{"formula": "PbSi3C3Sn", "sg": "Pm", "case": "+1% biaxial strain in the (001) plane", "xc": "r²SCAN", "longest Sn bond length in the first coordination shell [Å]": 2.509, "strain component in the direction normal to (001) [%]": -0.588}
{"formula": "ordered MoS0.5Se1.5", "sg": "P-3m1", "case": "at the lattice parameters of Ti2SSe3", "xc": "r²SCAN", "DOS within ~0.4 eV of EF [states/eV per atom]": 0.646}
{"formula": "CdZn2SeTeS", "sg": "Cm", "xc": "HSE06", "bulk elastic modulus [GPa]": 55}
{"formula": "Zr6Si2P", "sg": "P-62m", "xc": "PET-MAD-S 1.6 (machine-learned potential)", "bulk elastic modulus [GPa]": 113}
{"formula": "Ti5In3", "sg": "Cmmm", "xc": "r²SCAN", "DOS within ~0.2 eV of EF [states/eV per atom]": 1.100}
{"formula": "ordered In0.25Ga0.25Al0.5P", "sg": "R3m", "xc": "PBEsol", "atomic volume [Å³ per atom]": 21.5}
{"formula": "RuAl2", "sg": "Fddd", "case": "uniaxial strain ∥ [010]: +0.75%", "observed": "unstrained RuAl2 (Fddd): band gap 0.3 eV (polycrystal, 95% dense, Arrhenius fit of resistivity above 500 K)", "xc": "mBEEF", "calculated Eg [eV]": 0.17}
{"formula": "Rb2BeO2", "sg": "I4/mmm", "xc": "r²SCAN", "formation energy [eV per atom]": -1.91}
{"formula": "GdFClI", "sg": "R3m", "xc": "rVV10", "remark": "without LO-TO splitting", "maximum zone-center phonon frequency (no LO-TO splitting) [cm⁻¹]": 326}
{"formula": "Sr2Ca4TeSe5", "sg": "C2", "case": "applied [100]–[010] shear of +2.25%", "xc": "HSE06", "calculated Eg [eV]": 2.80}
{"formula": "CaLaPdCu", "sg": "F-43m", "xc": "PBEsol", "formation energy [eV per atom]": -0.38}
{"formula": "ZrBiSe", "sg": "Immm", "xc": "r²SCAN", "lowest optical phonon frequency at Γ (imaginary shown as negative) [cm⁻¹]": 37.08}
{"formula": "D03 Cu3Al", "case": "+1% (111) biaxial strain", "observed": "unstrained Cu3Al (DO_3, Fm-3m): a = 5.84 Å", "xc": "r²SCAN", "unit-cell parameter a [Å]": 5.813, "ρ_calc [g/cm^3]": 7.359, "nearest-neighbor distance averaged over all atoms [Å]": 2.493, "minimum first-shell distance around Cu [Å]": 2.493, "longest Cu bond length in the first coordination shell [Å]": 2.525, "strain component in the direction normal to (111) [%]": -0.409}
{"formula": "ordered Cs0.5Rb1.5N3I", "sg": "P4", "xc": "HSE06", "atomic volume [Å³ per atom]": 28.4}
{"formula": "Hf2MnAu", "sg": "P4/mmm", "xc": "r²SCAN", "atomic volume [Å³ per atom]": 17.5}
{"formula": "titanite-type CaGe2O5", "sg": "C2/c", "case": "uniaxial strain ∥ [010]: -3%", "observed": "unstrained CaGe2O5 (P1): volume 11.28 Å³/atom (diffraction)", "xc": "r²SCAN", "atomic volume [Å³ per atom]": 11.3}